When Si replacing As (site 5 of 6) in In7AlAs8 in Pmm2, No. 25 (x_Si = 6.25%) is calculated with r²SCAN, the calculated widest DOS gap near the Fermi level E_F is 0.291 eV and the calculated gap between the highest occupied and lowest unoccupied levels is 0.000 eV.
We ran GGA-PBEsol on S substituting for O (2-fold site) in H8CdCuO4Cl4 in P-1 (1 in 8) and found that its calculated widest DOS gap near the Fermi level E_F is 2.098 eV and its calculated gap between the highest occupied and lowest unoccupied levels is 0.730 eV.
We ran r²SCAN on a neutral Cu monovacancy in CuGeF6 in P-1, No. 2 (supercell size: 32 atoms) and found that its calculated widest DOS gap near the Fermi level E_F is 3.951 eV and its calculated gap between the highest occupied and lowest unoccupied levels is 0.000 eV.
When a neutral Se antisite on the Hg site (next to 4 S) in Hg2Zn2S3Se in Cm, No. 8 (supercell size: 32 atoms) is calculated with HSE, the calculated widest DOS gap near the Fermi level E_F is 1.185 eV and the calculated gap between the highest occupied and lowest unoccupied levels is 1.185 eV.
When a neutral O monovacancy in ZnInNO in Pca21, No. 29 (supercell size: 32 atoms) is calculated with HSE, the calculated widest DOS gap near the Fermi level E_F is 1.808 eV and the calculated gap between the highest occupied and lowest unoccupied levels is 1.808 eV.
When P substituting for N (site 4 of 4) in In3AlN4 in Pc (1 in 16) is calculated with TASK, the calculated widest DOS gap near the Fermi level E_F is 1.222 eV and the calculated gap between the highest occupied and lowest unoccupied levels is 1.222 eV.
We ran CAM-B3LYP on P substituting for O (next to 1 Al) in Ca3Al2O6 in I4/mmm (1 in 30) (remark: doubtful: the run may have ended in a false, metastable or unconverged electronic or spin state) and found that its calculated widest DOS gap near the Fermi level E_F is 3.954 eV and its calculated gap between the highest occupied and lowest unoccupied levels is 0.000 eV.
Experimentally, Ga0.25Al0.75As (alloy, F-43m) has a band gap of 2.0 eV (300 K, indirect, Schottky barrier photoresponse). When GaAl3As4 in P3m1, No. 156 is calculated with GGA-PBEsol, the calculated widest DOS gap near the Fermi level E_F is 1.062 eV and the calculated gap between the highest occupied and lowest unoccupied levels is 1.062 eV.
When As replacing S (next to 4 Ag and 2 Y) in CaYAgS3 in C2/m, No. 12 (1 of 18 replaced) is calculated with HSE, the calculated widest DOS gap near the Fermi level E_F is 0.809 eV and the calculated gap between the highest occupied and lowest unoccupied levels is 0.000 eV.
When a neutral In antisite on the Te site (next to 2 In, 1 La and 3 Sr) in Sr2LaInTe4 in P2/m, No. 10 (supercell size: 32 atoms) is calculated with GGA-PBEsol, the calculated widest DOS gap near the Fermi level E_F is 0.457 eV and the calculated gap between the highest occupied and lowest unoccupied levels is 0.000 eV.
When Ge replacing Al (next to 4 As) in Ga2Al4As5Sb in R3, No. 146 (1 of 16 replaced) is calculated with HSE, the calculated widest DOS gap near the Fermi level E_F is 0.775 eV and the calculated gap between the highest occupied and lowest unoccupied levels is 0.000 eV.
We ran r²SCAN+D4 on MgCd5Se4Te2 in P3m1, No. 156 and found that its calculated widest DOS gap near the Fermi level E_F is 0.721 eV and its calculated gap between the highest occupied and lowest unoccupied levels is 0.721 eV.
When a neutral La vacancy in LaHCl2 in R3m (28-atom cell) is calculated with HSE06+D3(BJ) (remark: doubtful), the calculated widest DOS gap near the Fermi level E_F is 2.723 eV.
When Se replacing Zn in ZnGeO3 ilmenite (1 of 8 replaced) is calculated with HSE (remark: doubtful), the calculated widest DOS gap near the Fermi level E_F is 2.266 eV.
We ran revM06 on Rb2TeBr4I2 in I4/m and found that its calculated widest DOS gap near the Fermi level E_F is 4.193 eV and its calculated gap between the highest occupied and lowest unoccupied levels is 4.193 eV.
When Mg2SnSiN4 in I-42m, No. 121 is calculated with DFT-LDA, the calculated widest DOS gap near the Fermi level E_F is 1.383 eV and the calculated gap between the highest occupied and lowest unoccupied levels is 1.383 eV.
When In4AlAs4Sb in I-4m2, No. 119 is calculated with r²SCAN, the calculated widest DOS gap near the Fermi level E_F is 0.237 eV and the calculated gap between the highest occupied and lowest unoccupied levels is 0.237 eV.
In the lab, undoped ZrS3 (ZrSe3 type, P21/m) shows an optical gap of 2.08 eV (single crystal, indirect exciton gap, E perpendicular to b, optical absorption). When Cd replacing Zr in ZrS3 in P21/m, No. 11 (1 of 8 replaced) is calculated with r²SCAN+D3(BJ), the calculated widest DOS gap near the Fermi level E_F is 0.989 eV and the calculated gap between the highest occupied and lowest unoccupied levels is 0.191 eV.
When Ni replacing Bi in tetragonal scheelite BiVO4 in I41/a, No. 88 (1 of 4 replaced) is calculated with GGA-PBEsol (remark: doubtful: the moment doesn't fit the electron count, so bands are partly filled on this k-mesh), the calculated widest DOS gap near the Fermi level E_F is 0.886 eV and the calculated gap between the highest occupied and lowest unoccupied levels is 0.000 eV.
We ran HSE on a neutral Hg-on-Al antisite in KHg2AlS4 in I222 (32-atom cell) and found that its calculated widest DOS gap near the Fermi level E_F is 1.800 eV, its calculated gap between the highest occupied and lowest unoccupied levels is 0.242 eV, its total spin magnetic moment of the cell is 1 μB and its largest local spin magnetic moment μ_spin is 0.134 μB.
We ran DD-RSH-CAM on a neutral S self-interstitial in ZrSn3S7Se in P3m1, No. 156 (supercell size: 36 atoms) and found that its calculated widest DOS gap near the Fermi level E_F is 1.068 eV and its calculated gap between the highest occupied and lowest unoccupied levels is 1.068 eV.
We ran HSE on Rh replacing Ir in Ba3IrC3N3 in P63/m, No. 176 (1 of 4 replaced) and found that its calculated widest DOS gap near the Fermi level E_F is 1.003 eV and its calculated gap between the highest occupied and lowest unoccupied levels is 1.003 eV.
Experiment gives MoSe2 (P63/mmc) a band gap of 1.09 eV. We ran HSE on 2H-MoSe2 in P63/mmc and found that its calculated widest DOS gap near the Fermi level E_F is 1.405 eV and its calculated gap between the highest occupied and lowest unoccupied levels is 1.405 eV.
When Ba5Nb4O15 (P-3m1) is measured, the band gap is 3.59 eV (powder, UV-vis diffuse reflectance). We ran HSE on hexagonal perovskite Ba5Nb4O15 and found that its calculated widest DOS gap near the Fermi level E_F is 4.150 eV and its calculated gap between the highest occupied and lowest unoccupied levels is 4.150 eV.